Computed values

Formula & Symmetry & System & Functional & Remark & E_vac − E_VBM [eV] & measured \\
\hline
NiGeO3 & #148 & (0001) slab, 13.6 Å thick layer & PBEsol & - & 5.15 & - \\
scandium oxide bromide (ScOBr) & #59 & 2D sheet, 1 layer thick & SCAN+rVV10 & - & 7.62 & - \\
RbAuS2 & #63 & (100) slab, 8.5 Å thick layer & HSE06 & - & 4.96 & - \\
MgZn4S4Te & R3m & (11-20) surface, 7.9 Å film & LDA & - & 5.75 & - \\
HfZrS2Se2 & Cm & sheet, 3 layers & HSE06+D3 & doubtful & 6.37 & - \\
Sr2CN2F2 & #164 & (11-20) slab, 8.0 Å thick layer & r2SCAN+D4 & - & 4.19 & - \\
CuSiAsS & #160 & (11-20) slab, 7.5 Å thick layer & LDA & - & 5.43 & - \\
KCaAs & #129 & (100) slab, 7.6 Å thick layer & PBEsol & - & 3.52 & - \\
Bi2STeI2 & - & neutral S-on-Te antisite defect in a sheet, calculated in a cell of 36 atoms & MS-B86bl & doubtful & 6.12 & - \\
GaAl2BN4 & #82 & (100) slab, 4.2 Å thick layer & PBEsol & - & 5.35 & - \\
VPtSe4 & - & 2D sheet & HSE06 & doubtful & 5.62 & - \\
BaPtTeO6 & #149 & (11-20) slab, 5.3 Å thick layer & HSE06 & doubtful: the cells may differ in a second way, such as a distortion that only some of them made, so their differences needn't come from the stated change & 6.92 & - \\
La2Y4Sn3O2 & #139 & (101) slab, 9.1 Å thick layer & MS1 & - & 2.56 & - \\
LaTl5Te4 & #12 & (100) slab, 9.9 Å thick layer & r2SCAN & - & 4.24 & - \\
Sr2SbBr & #141 & (101) slab, 11.6 Å thick layer & HSE12 & - & 3.42 & - \\
In2Al2P3As & P3m1 & (11-20) surface, 4.0 Å film & HSE06 & - & 6.19 & - \\
Ba2CaS3 & Immm & (100) surface, 8.6 Å film & LDA & - & 4.27 & - \\
CaSb2F12 & - & neutral vacancy on the F sublattice (site 1 of 6) in a sheet, calculated in a cell of 30 atoms & HISS & doubtful & 9.42 & - \\
LaAuS2 & #51 & (001) slab, 17.3 Å thick layer & r2SCAN+rVV10+SOC & - & 4.55 & - \\
CoTeBr & #12 & 2D sheet, 1 layer thick & HSE06 & - & 5.94 & - \\
CsTaSBr4 & #5 & (100) slab, 16.9 Å thick layer & r2SCAN & - & 6.87 & - \\
BaTa2O6 & P-31m & (11-20) surface, 10.7 Å film & r2SCAN & - & 7.42 & - \\
GeSe & R-3m & sheet, 2 layers & MVS & - & 4.51 & GeSe (orthorhombic (GeS-type, Pnma)): ionisation energy = 5.47 eV (photoemission) \\
CuPS & #62 & (010) slab, 7.1 Å thick layer & HSE06 & - & 5.53 & - \\
YScO4 & Cm & (010) surface, 5.3 Å film & HSE06 & - & 4.87 & - \\
calcium metagermanate perovskite & #62 & (100) slab, 10.6 Å thick layer & LDA & - & 6.63 & - \\
ordered Hg0.25Zn0.75S & #156 & (11-20) slab, 7.7 Å thick layer & LDA & - & 6.11 & - \\
ScCuOS & #166 & (11-20) slab, 9.0 Å thick layer & HSE06 & - & 5.58 & - \\
BeHgS2 & #31 & (100) slab, 7.4 Å thick layer & vdW-DF3-opt1 & - & 6.27 & - \\
V2SiN2S2 & #187 & (11-20) slab, 7.5 Å thick layer & r2SCAN & - & 5.57 & - \\
ordered GaSe0.5S0.5 & #160 & 2D sheet, 1 layer thick & vdW-DF-C09 & doubtful & 5.94 & - \\
K2HgTe2 & #12 & (001) slab, 8.4 Å thick layer & MS-PBEl & - & 4.03 & - \\